- La2NiPtCu4 (Pm), 1 + 1 superlattice: DFT (PBEsol) cell volume per atom 18.2 Å³ per atom
- LuNi2Sb (P6_3/mmc): AM05 density of states N(E) averaged over approximately E_F ± 0.4 eV 0.598 states/eV per atom
- zircon-type LuCrO4: PBEsol+DMFT maximum PM-phase persistent d-shell moment 0.959 Bohr magnetons, largest instantaneous d-shell magnetic moment 1.819 Bohr magnetons, quasiparticle mass enhancement 2.037
- Nb5V5Pd2 (Pmmm), 1 + 1 superlattice: DFT (PBEsol) cell volume per atom 15.3 Å³ per atom
- perovskite KZnF3 (Pm-3m): SevenNet-0 (machine-learned potential) cell volume per atom 14.0 Å³ per atom; vs lab value: volume 13.29 Å³/atom (diffraction)
- Cs2SnGeCl2Br4 (Cm), 2 + 2 superlattice: r2SCAN meta-GGA (remark: doubtful: it includes the strain energy of another functional's geometry) formation energy from the elements -1.46 eV/atom
- YLuGe2 (Pmma), 1 + 1 superlattice: HSEsol+SOC computed band gap 0.00 eV
- TaTiW2 (P4/mmm), 1 + 1 superlattice: r2SCAN meta-GGA density of states N(E) averaged over approximately E_F ± 0.4 eV 1.143 states/eV per atom
- HfZrTiAlN (Amm2), 1 + 1 superlattice: r2SCAN+SOC density of states N(E) averaged over approximately E_F ± 0.4 eV 0.515 states/eV per atom
- CsNiS2 (R-3m): r2SCAN meta-GGA formation energy from the elements -0.62 eV/atom
- LaI3 (P6_3/m): DFT (PBEsol) mass density 5.681 g/cc, average nearest-neighbor distance 3.273 angstrom, a-axis length 8.698 angstrom, length of lattice vector c 4.637 angstrom, mean nearest-neighbour (NN) distance of lanthanum for a coordination number of 9 3.331 angstrom; vs lab value: LaI3 (orthorhombic, Cmcm): density 5.6 g/cm³ (298 K)
- CdZr3 (I4/mmm): LAK (remark: doubtful: it includes the strain energy of another functional's geometry) formation energy from the elements 0.02 eV/atom
- Ti4MnCr (Cmme), 2 + 2 superlattice: v2-sregTM density of states N(E) averaged over approximately E_F ± 0.4 eV 1.278 states/eV per atom, spin polarization ratio near the Fermi energy -12.06 %, largest local magnetic moment (spin contribution) 1.764 Bohr magnetons
- V5Cu (P4/mmm): r2SCAN+SOC (remark: doubtful: it includes the strain energy of another functional's geometry) formation energy from the elements 0.05 eV/atom
- FeCoGaGe (P4/mmm), 2 + 2 superlattice: MACE-MPA-0 (machine-learned potential) formation energy from the elements -0.10 eV/atom
- 1T-TaSe2: r2SCAN+D3(BJ) formation energy from the elements -0.90 eV/atom
- TiWSi2O8 (Pmm2), 2 + 2 superlattice: r2SCAN meta-GGA mean nearest-neighbour (NN) distance of titanium for a coordination number of 6 1.990 angstrom
- ZrSeHI, atomically thin sheet, two layers, parallel, Se over H: vdW-DF-cx bilayer binding energy 0.317 J/m^2
- SrCaAu2Zn2 (Pmc2_1), 1 + 1 superlattice: r2SCAN+SOC density of states N(E) averaged over approximately E_F ± 0.4 eV 0.520 states/eV per atom
- Na4SiGeO6 (Cm), 2 + 2 superlattice: DFT (PBEsol) CBM effective mass 0.46 mₑ
- MgPb2SnSe4 (C2/m): DFT (PBEsol) cell volume per atom 25.9 Å³ per atom
- TaCu2Pd (Pmmn): EAM (force field) cell volume per atom 13.8 Å³ per atom
- PdCuTe2Se2 (P2/m), 1 + 1 superlattice: HSE06 hybrid DFT formation energy from the elements -0.13 eV/atom
- Ba2CuAgSb2 (P-6m2), 1 + 1 superlattice: revPBE0 cell volume per atom 31.4 Å³ per atom
- AgAuIn4 (P4/nbm), 1 + 1 superlattice: DFT (PBEsol) cell volume per atom 21.7 Å³ per atom
- AgInSeS (Pm), 1 + 1 superlattice: MACE-MPA-0 (machine-learned potential) formation energy from the elements -0.36 eV/atom
- TaNbCSe2, atomically thin sheet, two layers, parallel, Se over Nb: v2-sregTM (remark: doubtful) density of states N(E) averaged over approximately E_F ± 0.2 eV 0.232 states/eV per atom
- Ti2Zn3Rh3 (R-3m), 1 + 1 superlattice: r2SCAN meta-GGA density of states N(E) averaged over approximately E_F ± 0.4 eV 0.829 states/eV per atom
- BaMgBiH (P4/nmm): DFT-LDA (remark: doubtful: it includes the strain energy of another functional's geometry) formation energy from the elements -0.71 eV/atom
- Sc2Hf4AsP (Amm2), 1 + 1 superlattice: SevenNet-l3i5 (machine-learned potential) formation energy from the elements -0.73 eV/atom
- SrPbH2O2ClBr (P3m1), 2 + 2 superlattice: MACE-MPA-0 (machine-learned potential) formation energy from the elements -1.74 eV/atom
- Fe2Pt2NiAuCu2 (P-4m2), 2 + 2 superlattice: DFT-LDA density of states N(E) averaged over approximately E_F ± 0.4 eV 0.702 states/eV per atom, spin polarization ratio near the Fermi energy -59.43 %, largest local magnetic moment (spin contribution) 3.056 Bohr magnetons